{"compound": "Sc2Ni6Ga5", "space_group": "Pm-3", "method": "DFT-r2SCAN", "cell volume per atom [Å3/atom]": 13.3}
{"compound": "RbCoO2 (rubidium cobalt oxide)", "space_group": "C2/c, #15", "method": "r²SCAN+U", "bulk modulus [GPa]": 48}
{"compound": "double perovskite Ca2ScSbO6", "method": "DFT-r2SCAN", "density ρ [g/cm³]": 4.68, "decomposition energy (negative if stable) [meV per atom]": -54, "cohesive energy of the solid [eV atom⁻¹]": 5.74}
{"compound": "La2Zn3P4", "space_group": "P21/m", "method": "r²SCAN+rVV10", "net magnetic moment μ [Bohr magnetons per atom]": 0.00}
{"compound": "β-TeO3", "method": "DFT-r2SCAN", "cell volume per atom [Å3/atom]": 11.5, "experiment": "volume 11.27 Å³/atom (diffraction)"}
{"compound": "YSnVS5 (yttrium tin vanadium sulfide)", "space_group": "Pm, #6", "method": "r²SCAN+rVV10", "density ρ [g/cm³]": 4.18, "decomposition energy (negative if stable) [meV per atom]": 61, "cohesive energy of the solid [eV atom⁻¹]": 4.80, "total DOS at the Fermi energy [per eV per atom]": 0.12}
{"compound": "ZrRuP2 (zirconium ruthenium phosphide)", "space_group": "Pbcm, #57", "method": "r²SCAN+rVV10", "net magnetic moment μ [Bohr magnetons per atom]": 0.00}
{"compound": "Ta5PtC4 (tantalum platinum carbide)", "space_group": "P63/mmc, #194", "method": "DFT-PBEsol", "bulk modulus [GPa]": 309}